Q: What does GGA-PBEsol give for GeSiN2O [Cm] (-2.25% biaxial strain in the (100) plane, other dimensions held)?
A: The calculated E_g is 4.0 eV.

Task: estimate the r²SCAN result for IrPtCu2Al8 [C222] (remark: doubtful: it includes the strain energy of another functional's geometry).
Answer: ΔH_f -0.4 eV/atom

Q: What does PET-OMat-S (machine-learned potential) give for Fe2Co3Ni3 [P4mm]?
A: The bulk elastic modulus is 173 GPa.

Task: estimate the r2SCAN+rVV10 result for Ge2Ga2Te5 [P-3m1].
Answer: cell parameter a 4.091 Å, lattice constant c 16.66 Å, calculated density 6.345 g/cm3 and mean distance to the closest neighbouring atom 2.812 Å

Q: What does PBE+D3(BJ) give for a sheet of Ga6Te3Se2S (remark: doubtful)?
A: The IP is 4.5 eV.

Q: What does GGA-PBEsol give for Y2HgZrO6 [P21/c]?
A: The CBM effective mass is 1.09 m0.

Measurements on unstrained WO3 (P21/c) find a band gap of 2.76 eV.
Q: What does r²SCAN give for cubic tungsten trioxide (+1.6% biaxial strain in the (110) plane)?
A: The calculated E_g is 0.8 eV.

Q: What does GGA-PBEsol give for Ga4P2AsSb [Cm] (remark: doubtful: the gap is so narrow that the bands may be inverted)?
A: The hole effective mass (harmonic mean over directions) is 0.097 m0.

Q: What does LDA give for B4P2AsSb [Cm]?
A: The ΔH_f is -0.1 eV/atom.

Q: What does GGA-PBEsol give for SnSiO4 [P2]?
A: The calculated E_g^dir is 2.220 eV.

Task: estimate the r2SCAN+D4 result for Cs2LiGaI6 [P4/mmm].
Answer: average DOS within approximately ±0.2 eV of the Fermi level 0.200 states/eV per atom

Q: What does PBE0+D3(BJ) give for Ba2ZrTiO6 [Fm-3m] (+1.5% uniaxial strain along [110])?
A: The calculated E_g^dir is 4.584 eV.

Measurements on InN (F-43m) find a highest zone-centre phonon of 457 cm⁻¹ (film, Raman scattering).
Q: What does LDA give for indium nitride (remark: without LO-TO splitting)?
A: The highest Γ-point phonon frequency is 582 cm⁻¹.

Task: estimate the HSE06@PBE result for Si7Ge [P-43m] (+2.4% biaxial strain in the (001) plane, other dimensions held).
Answer: calculated E_g^dir 0.900 eV

Task: estimate the PBE+U result for Ca4Cr3O10 [I4/mmm].
Answer: ΔH_f -2.6 eV/atom

Q: What does r²SCAN give for K2PbClF6 [Fm-3m]?
A: The calculated E_g is 0.0 eV.